{"formula": "SrInAs", "sg": "P3m1", "xc": "PET-OMat-S (machine-learned potential)", "stiffness matrix element C44 [GPa]": 25.49, "ν_H": 0.257, "v_L (polycrystal) [km s⁻¹]": 3.553, "polycrystalline shear wave velocity [km s⁻¹]": 2.033, "Debye temperature (elastic) [K]": 214.5}
{"formula": "CsHgF", "sg": "P4/nmm, tetragonal", "xc": "HSE", "remark": "doubtful: it relaxed to a cell whose proportions differ from the given one's by over 8%", "formation energy [eV per atom]": -1.75}
{"formula": "WZrMo₂S₈", "sg": "P6̄m2, hexagonal", "xc": "HSE06+D3(BJ)", "remark": "without LO-TO splitting", "highest phonon wavenumber at q = 0 (without LO–TO splitting) [1/cm]": 487}
{"formula": "Ga5B3N6As2", "sg": "P3m1", "xc": "r²SCAN", "lowest zone-centre optic mode frequency (negative when imaginary) [1/cm]": 29.80}
{"formula": "VRh", "sg": "Cmcm, orthorhombic", "xc": "GGA-PBEsol", "electronic DOS in a window of about ±0.4 eV centered on the Fermi energy [states/eV per atom]": 0.935, "G_VRH [GPa]": 104.0, "E_VRH [GPa]": 274.6, "ν_H": 0.321, "v_L (polycrystal) [km s⁻¹]": 6.391, "polycrystalline shear wave velocity [km s⁻¹]": 3.281}
{"formula": "CaIr2B2", "sg": "Fddd", "xc": "r²SCAN", "bulk resistivity at room temperature [μΩ·cm]": 32.1}
{"formula": "Y₂Hf₂GeSi", "sg": "P4mm, tetragonal", "case": "constrained to the Y₂Ti₂GeSi lattice", "xc": "r²SCAN", "remark": "doubtful", "basal-plane Drude plasma energy ħω_p [eV]": 3.515}
{"formula": "tin disulfide (SnS₂)", "sg": "Fd3̄m, cubic", "xc": "r²SCAN", "remark": "without LO-TO splitting", "highest phonon wavenumber at q = 0 (without LO–TO splitting) [1/cm]": 322, "experiment": "SnS2 (P-3m1): highest zone-centre phonon = 339 cm⁻¹ (single crystal, room-temperature far-infrared reflectivity)"}